Benchmark for Lu2Zn17 (R-3m)

### Lattice constant c
| source | value | notes |
|---|---|---|
| DFT (r2SCAN) | 12.9 Å | calculated |
| DFT-PBE | 13.12 Å | calculated |
| DFT-PBEsol | 12.83 Å | calculated |
| experiment | 13.102 Å | diffraction |

### Volume
| source | value | notes |
|---|---|---|
| SevenNet-0 (machine-learned potential) | 15.95 Å³/atom | calculated |
| PET-OMAD-S (machine-learned potential) | 14.96 Å³/atom | calculated |
| AM05 | 14.4 Å³/atom | calculated |
| DFT-PBEsol | 14.92 Å³/atom | calculated |
| PET-OMat-S (machine-learned potential) | 15.86 Å³/atom | calculated |
| DFT-PBE | 15.9 Å³/atom | calculated |
| DFT (r2SCAN) | 15.15 Å³/atom | calculated |
| experiment | 15.85 Å³/atom | diffraction |

### Lattice constant a
| source | value | notes |
|---|---|---|
| DFT-PBEsol | 8.75 Å | calculated |
| DFT (r2SCAN) | 8.812 Å | calculated |
| DFT-PBE | 8.932 Å | calculated |
| experiment | 8.922 Å | diffraction |